With DFT-PBEsol, we obtain for trigonal Y2SSeH2 (space group P-3m1) a formation energy of -1.57 eV/atom. In experiments on HfSiO4 (I41/amd), the formation enthalpy is -2050 kJ/mol (powder, 298 K, drop solution calorimetry). Calculations on hafnon (hafnium(IV) silicate) with DFT (LDA) (remark: doubtful: it includes the strain energy of another functional's geometry) yield a formation energy of -3.63 eV/atom. Calculations on tetragonal MgLiAgTiSe4 (space group I-4) with SOGGA yield a formation energy of -0.82 eV/atom. Calculations on tetragonal Zr5ScRu2Pt4 (space group I4mm) with DFT-r2SCAN yield a formation energy of -0.94 eV/atom. With revTPSS, we obtain for trigonal Zr3NbAl2C2 (space group P3m1) (remark: doubtful: it includes the strain energy of another functional's geometry) a formation energy of -0.71 eV/atom. Calculations on monoclinic Y4HfZrZn6 (space group C2/m) with DFT-r2SCAN yield a formation energy of -0.29 eV/atom. Calculations on triclinic AgAl5 (space group P1) with MACE-MPA-0 (machine-learned potential) yield a formation energy of 0.03 eV/atom. Calculations on trigonal In7Pb2 (space group P-31m) with PET-OMat-S (machine-learned potential) yield a formation energy of 0.00 eV/atom. Calculations on rhombohedral CdGaAsSe (space group R3m) with DFT (LDA) yield a formation energy of -0.39 eV/atom. Calculations on AlTlSb2 (space group I-42d) with MS-B86bl yield a formation energy of -0.03 eV/atom. Calculations on CaLiZrIn (space group F-43m) with DFT-HSE06 yield a formation energy of -0.03 eV/atom. With vdW-DF2, we obtain for triclinic CsVSSe2 (space group P-1) a formation energy of -1.06 eV/atom. Calculations on tetragonal Ba3SrBr4I4 (space group I4mm) with TPSS (remark: doubtful: it includes the strain energy of another functional's geometry) yield a formation energy of -2.15 eV/atom. Calculations on monoclinic Sn4Te4SSe3 (space group Cm) with TM (remark: doubtful: it includes the strain energy of another functional's geometry) yield a formation energy of -0.22 eV/atom. Calculations on hexagonal Cu6MgAl (space group P-6m2) with PET-OMAD-S (machine-learned potential) yield a formation energy of -0.13 eV/atom. With MACE-MPA-0 (machine-learned potential), we obtain for cubic Nb2CrFe (space group Fm-3m) a formation energy of -0.01 eV/atom.